Computed values

compound & symmetry & theory & mean atomic volume [A^3/atom] & experimental value \\
\hline
CdCu2GeTeSe3 & Cm & HSE06 & 25 & - \\
Cu3Au-type TiIr3 & - & PBEsol & 14 & volume = 14.36 Å³/atom (diffraction) \\